BeZnS2 (space group P-4m2) / PET-OMat-S (machine-learned potential) / mean atomic volume: 17.2 Å³/atom
Nb$_{3}$Zn (space group Pm-3m) / SG4 / mean atomic volume: 16.6 Å³/atom
TaPdCu$_{4}$ (space group F-43m) / DFT (LDA) / mean atomic volume: 12.3 Å³/atom
Fe$_{2}$AlB$_{2}$ MAB phase / rMS-RPBEl / mean atomic volume: 9.2 Å³/atom; vs expt.: volume 9.28 Å³/atom (diffraction)